Computed values

r²SCAN run on Na12Zn2SeS7 (space group P3m1) finished: electron effective mass = 0.29 m_e
LDA run on NiBr₂ (nickel bromide) (space group R3̄m, rhombohedral), two-dimensional crystal, 1L finished: formation energy = -0.64 eV/atom
PBE run on GeSiO₄ (space group C222₁, orthorhombic), neutral interstitial F, 24-atom supercell finished: net spin moment of the cell = 1 μB, largest spin moment on one atom = 0.339 μB
PBE run on CaZrPt₆ (space group P4/mmm, tetragonal), Sc-on-Zr substitution, 1 in every 4 substituted (remark: doubtful) finished: substitution energy = 0.23 eV
PBEsol run on fluorite-type lutetium dihydride finished: formation energy = -0.74 eV/atom [expt.: formation enthalpy -208 kJ/mol, or -0.719 eV/atom]
mBJ run on SnGeSi2O8 (space group P1) finished: electron effective mass = 1.01 m_e
PBEsol run on PdNiGe₂ (100) surface (space group Pmn2₁, orthorhombic), slab thickness = 3.5 Å finished: density of states within about 0.2 eV of the Fermi level = 0.597 states/eV per atom
PET-OMat-S (machine-learned potential) run on InAlPSb (space group P3m1) finished: lowest optical phonon at the zone centre (negative if imaginary) = 49.62 cm⁻¹
PBE run on GeO2 (space group Pa-3), (001) surface, 7.1 Å film finished: surface energy = 1.14 J/m2
PBEsol run on VCo3N (space group Pm-3m) finished: calculated band gap = 0.00 eV
PBE run on Zn₃CdHg₂S₆ (space group P1, triclinic) finished: electron effective mass = 0.11 m_e
PBE0@PBE run on Cd5HgTe6 (space group P3m1) finished: calculated widest gap near the Fermi level = 1.527 eV, calculated gap between filled and empty levels = 1.527 eV
PBEsol run on RhTe2 (space group Pa-3), neutral Rh vacancy, 24-atom cell, Te-rich finished: formation energy = -0.28 eV
PBE run on LaAlO₃ (lanthanum aluminate) (space group I4/mcm, tetragonal), (100) face, slab thickness = 10.8 Å finished: ionization potential = 6.13 eV
PBEsol run on TaSiC₂ (space group R3m, rhombohedral), Ga-on-Si substitution, 1 in every 16 substituted finished: density of states within about 0.4 eV of the Fermi level = 0.334 states/eV per atom
MEAM (force field) run on PtNi₆ (100) surface (space group C2/m, monoclinic), slab thickness = 9.9 Å finished: surface energy = 1.75 J/m2
PBEsol run on NaMnO₂ (sodium manganese dioxide) (space group P1̄, triclinic), neutral Mn monovacancy, relative to the pure elements, supercell of 24 atoms finished: formation energy = 2.96 eV
LDA run on Ta2NbAl9 (space group C2/m) finished: volume = 15.3 Å³/atom
PET-MAD-S 1.6 (machine-learned potential) run on Ba2SrSc2S6 (space group I4mm) finished: bulk modulus = 52 GPa
PBEsol run on wurtzite aluminum phosphide (101̄0) surface (space group P6₃mc, hexagonal), slab thickness = 16.8 Å finished: calculated band gap = 1.70 eV [expt.: bulk AlP (F-43m): band gap 2.5 eV (4 K, excitonic edge of the indirect gap)]
PBE+D3 run on KC (100) surface (space group Immm, orthorhombic), slab thickness = 9.3 Å finished: ionization potential = 3.77 eV
WC run on tetragonal γ-lithium aluminate (001) surface, slab thickness = 7.9 Å finished: calculated band gap = 3.73 eV
PW91 run on In₂AlAs₃ (space group Cm, monoclinic), neutral interstitial Cu, relative to the pure elements, supercell of 30 atoms (remark: doubtful: it includes the strain energy of another functional's geometry) finished: formation energy = 1.68 eV
PET-OMat-S (machine-learned potential) run on In₂B₄N₃P₃ (space group Cm, monoclinic) finished: volume = 12.0 Å³/atom